DFT results

Crystal, Space group, System, Functional, Remark, Result, lab value
SnSSe, P2/m, +3% [001] uniaxial strain, DFT (LDA), -, calculated energy gap 0.38 eV, "SnSSe (alloy, P-3m1): band gap = 1.59 eV (nanostructure, diffuse reflectance)"
ZrWSe2Te2, P2/m, -, DFT-PBE, doubtful: it includes the strain energy of another functional's geometry, formation energy -0.51 eV/atom, -
niobium vanadium oxide NbV3O8, Immm, -, LAK, doubtful: it includes the strain energy of another functional's geometry, formation energy -2.84 eV/atom, -
Zn3S2Se, P3m1, +3.6% (0001) biaxial strain, HSE06@PBE, -, calculated energy gap 2.46 eV, -
Zn7S6Se, Imm2, -1% biaxial strain in the (001) plane, MACE-MPA-0 (machine-learned potential), -, elastic strain energy 0.994 meV atom⁻¹; half-trace of the in-plane stress tensor (compression negative) -0.775 GPa, -
strontium lead titanium oxide SrPbTi2O6, P4/mmm, +2.4% (001) biaxial strain, DFT-PBE, -, mean atomic volume 12.7 Å³ per atom, -
HgSnSTe, Amm2, -, DFT (LDA), doubtful: it includes the strain energy of another functional's geometry, formation energy -0.21 eV/atom, -
CsInNb2O7, P4/mmm, -, MACE-MPA-0 (machine-learned potential), without LO-TO splitting, highest phonon wavenumber at q = 0 (without LO–TO splitting) 875 cm-1, -
MgCo6Si4Ge2, P3m1, "ε_biax = +2% in the (0001) plane, all other strains zero", optB86b-vdW, -, density of states within about 0.4 eV of the Fermi energy 0.512 states/eV per atom, -
MoSi3C4, Cm, -, DFT-PBE, "doubtful: the average over energy may be far from the value at the Fermi level itself, and can even change the other way", density of states within about 0.4 eV of the Fermi energy 0.233 states/eV per atom, -
K6S2HCl, C2, -, DFT-PBEsol, -, mean atomic volume 37.2 Å³ per atom, -
AgFeO2, R-3m, -, DFT (r2SCAN), -, density of states within about 0.2 eV of the Fermi energy 0.766 states/eV per atom; Fermi velocity averaged over the Fermi surface 2.006 10⁵ m/s; spin polarization near EF 18.15 %; maximum local spin moment 2.447 μB, -
scandium indium gallium nitride ScInGaN3, P3m1, +0.75% [1-100] uniaxial strain, DFT-PBE, doubtful, static k value 13.6, -
InAlSe2, Cm, -1% uniaxial strain along [100], PBE+D3(BJ), -, mean atomic volume 24.0 Å³ per atom, -
Si2CGe, R3m, -, PW91, doubtful: it includes the strain energy of another functional's geometry, formation energy 0.37 eV/atom, -
Zn2SnSiO6, R3, -, DFT-PBE, -, electron effective mass 0.24 m₀, -